* SiO2 (space group C2221), +2% uniaxial strain along [001]: r2SCAN lattice constant a 4.981 Å, lattice constant b 8.786 Å, lattice constant c 8.370 Å, density 2.179 g/cm³, mean distance to the nearest neighbour 1.608 Å, shortest distance from O to its first shell of neighbours 1.605 Å; vs observed: SiO2 (C2221): a = 5.034, b = 8.755, c = 8.212 Å (diffraction, on the paper's own axes); unstrained SiO2 (α-tridymite, C2221): density 2.26 g/cm³
* BaPb2Sn3O9 (space group P4/mmm): PBEsol lattice constant a 4.093 Å, lattice constant c 12.27 Å, density 8.499 g/cm³, mean distance to the nearest neighbour 2.211 Å, shortest distance from O to its first shell of neighbours 2.032 Å, longest distance from O to its first shell of neighbours 2.069 Å
* SrPbSn2O6 (space group Amm2): PBE lattice constant a 8.232 Å, lattice constant b 5.816 Å, lattice constant c 5.854 Å, density 7.444 g/cm³, mean distance to the nearest neighbour 2.154 Å
* HfZrTiGeO8 (space group I-4): PBEsol lattice constant a 4.907 Å, lattice constant c 10.43 Å, density 6.855 g/cm³, mean distance to the nearest neighbour 1.874 Å, shortest distance from Ti to its first shell of neighbours 1.857 Å, longest distance from Ti to its first shell of neighbours 1.857 Å
* Na2LiS3 (space group Amm2), 1.5 GPa: PBE lattice constant a 5.165 Å, lattice constant b 12.75 Å, lattice constant c 7.334 Å, density 2.050 g/cm³, mean distance to the nearest neighbour 2.453 Å, shortest distance from S to its first shell of neighbours 2.106 Å
* InGaSSe, sheet: PBEsol lattice constant a 3.768 Å, mean distance to the nearest neighbour 2.494 Å, height between the outermost atoms 5.018 Å, shortest distance from Ga to its first shell of neighbours 2.395 Å, longest distance from Ga to its first shell of neighbours 2.607 Å
* C11b molybdenum digermanide, biaxial ε∥ = +0.5%, (001) plane: PBEsol lattice constant a 3.313 Å, lattice constant c 8.171 Å, density 8.932 g/cm³, mean distance to the nearest neighbour 2.665 Å, shortest distance from Ge to its first shell of neighbours 2.652 Å, longest distance from Ge to its first shell of neighbours 2.760 Å; vs observed: unstrained MoGe2 (β, I4/mmm): a = 3.313, c = 8.195 Å (X-ray diffraction); unstrained MoGe2 (β, MoSi2 type, I4/mmm): density 8.91 g/cm³ (X-ray)
* MnCo (space group P-6m2): r2SCAN lattice constant a 2.441 Å, lattice constant c 3.915 Å, density 9.361 g/cm³, mean distance to the nearest neighbour 2.412 Å, shortest distance from Mn to its first shell of neighbours 2.412 Å, longest distance from Mn to its first shell of neighbours 2.441 Å
* Sr4MoFe3O12 (space group P4/mmm): PBEsol lattice constant a 5.462 Å, lattice constant c 7.669 Å, density 5.850 g/cm³, mean distance to the nearest neighbour 2.059 Å, shortest distance from Mo to its first shell of neighbours 1.903 Å, longest distance from Mo to its first shell of neighbours 1.917 Å
* TaVAsP (space group Imm2): PBE lattice constant a 3.306 Å, lattice constant b 3.349 Å, lattice constant c 11.33 Å, density 8.946 g/cm³, mean distance to the nearest neighbour 2.497 Å
* MoN (space group P63/mmc), -0.8% biaxial strain in the (0001) plane: PBEsol lattice constant a 2.809 Å, lattice constant c 11.35 Å, density 9.415 g/cm³, mean distance to the nearest neighbour 2.140 Å, shortest distance from N to its first shell of neighbours 2.125 Å, longest distance from N to its first shell of neighbours 2.185 Å; vs observed: unstrained MoN (phase not stated): density 9180 kg/m³, or 9.18 g/cm³
* HfCo2 (space group Fd-3m): LDA lattice constant a 6.697 Å, density 13.11 g/cm³, mean distance to the nearest neighbour 2.504 Å, shortest distance from Hf to its first shell of neighbours 2.776 Å, longest distance from Hf to its first shell of neighbours 2.900 Å; vs observed: a = 6.898 Å (diffraction)
* BaAg2Se2 (space group I4/mmm), -2% biaxial strain in the (001) plane: PBE lattice constant a 4.159 Å, lattice constant c 14.41 Å, density 6.809 g/cm³, mean distance to the nearest neighbour 2.917 Å, shortest distance from Se to its first shell of neighbours 2.792 Å, longest distance from Se to its first shell of neighbours 2.792 Å
* TaCo2 (space group Fd-3m), -1% biaxial strain in the (111) plane: PBEsol lattice constant a 6.608 Å, density 13.76 g/cm³, mean distance to the nearest neighbour 2.462 Å, shortest distance from Ta to its first shell of neighbours 2.727 Å, longest distance from Ta to its first shell of neighbours 2.874 Å; vs observed: unstrained TaCo2 (α, MgZn2 type, P63/mmc): density 12.73 g/cm³ (X-ray density, X-ray diffraction); unstrained TaCo2 (MgCu2 type (C15), Fd-3m): a = 6.759 Å (X-ray diffraction)
* SnWO5 (space group Pm), biaxial ε∥ = -1.6%, (001) plane: PBEsol lattice constant a 3.728 Å, lattice constant b 3.706 Å, lattice constant c 6.734 Å, density 6.867 g/cm³, mean distance to the nearest neighbour 1.884 Å, shortest distance from O to its first shell of neighbours 1.785 Å
* WMoS2Se2 (space group Cm), +1.2% uniaxial strain along [001]: PBE+D3(BJ) lattice constant a 12.53 Å, lattice constant b 3.209 Å, lattice constant c 11.27 Å, density 7.450 g/cm³, mean distance to the nearest neighbour 2.447 Å, shortest distance from W to its first shell of neighbours 2.403 Å